DFT results

Formula	Space group	Method	Remark	Volume per atom [Å³ per atom]	measured
IrSiTe	P2₁/c	DFT (r2SCAN)	-	19	-
Mg2SeTe	I-42d	PET-OMat-S (machine-learned potential)	-	31	-
CrFeTa₂	Pm3̄m	DFT-PBEsol	-	14	-
silver tricyanomethanide	Ima2	SevenNet-0+D3(BJ) (machine-learned potential)	doubtful: it relaxed to a cell whose proportions differ from the given one's by over 8%	15	-
P₂Sb₂Sc₅Se	C2/m	DFT-PBEsol	-	21	-
Sn4Se3SC4N4F4	Pm	optPBE-vdW	-	21	-
Hg₂SSe₂Zn	Cmc2₁	N12	-	26	-
selenium	Pm3̄m	PET-MAD-S 1.6 (machine-learned potential)	-	22	Se (P21/c): volume = 30.28 Å³/atom (diffraction)
AgW₇	Cmmm	PET-MAD-S 1.6 (machine-learned potential)	-	16	-
CaIr₂Zr₂	Fmmm	DFT (r2SCAN)	doubtful	22	-
InPd₂Zr	P4/mmm	PET-MAD-S 1.6 (machine-learned potential)	-	18	-
AuCo₂Zr₂	P4/mbm	DFT-PBEsol	-	16	-
PbRuSn	Ima2	OFR2	-	20	-
Pd₂Pt₄V	C2/m	PET-MAD-S 1.6 (machine-learned potential)	-	15	-
B₃N₆NaPbSr₃	R3̄m	PET-OMAD-S (machine-learned potential)	-	15	-
BrCl₅Rb₂Ti	I4mm	DFT (r2SCAN)	-	29	-
YPO4	P6222	DFT (r2SCAN)	-	20	YPO4 (I41/amd): volume = 11.87 Å³/atom (diffraction)
GaAl3AsSb3	P3m1	MACE-MPA-0 (machine-learned potential)	-	28	-
Co₄CuHf₈Rh₃	I4/mmm	PET-OMat-S (machine-learned potential)	-	17	-
AgCa₂In	Fm3̄m	MACE-MPA-0 (machine-learned potential)	-	28	-
Pd₅Sn	C2/m	PET-OMat-S (machine-learned potential)	-	16	-
CoFe₇	Fmmm	DFT (r2SCAN)	doubtful: it relaxed to a cell whose proportions differ from the given one's by over 8%	12	-
NiRe₃Si₄Y₂	P4̄m2	hybrid DFT (HSE06)	-	16	-
Cu2Au6In	Immm	DFT (r2SCAN)	-	17	-
Mg2Sc2RhAg3	I4/mmm	hybrid DFT (HSE06)	-	18	-
Nb2W6Mo3	C2/m	DFT-PBEsol	-	16	-
Mo₃Nb	R3̄m	DFT-PBEsol	-	16	-
La₅NS₄	R3̄m	DFT-PBEsol	-	23	-
Co3AgCu2	Pm	EAM (force field)	-	13	-
CaCu₃Ge₄O₁₂	Im3̄	r2SCAN+rVV10	-	9	-
Hf₄Se₉SnTe	Cm	rVV10	-	27	-
Cu₂NiV	I4̄m2	DFT (r2SCAN)	-	12	-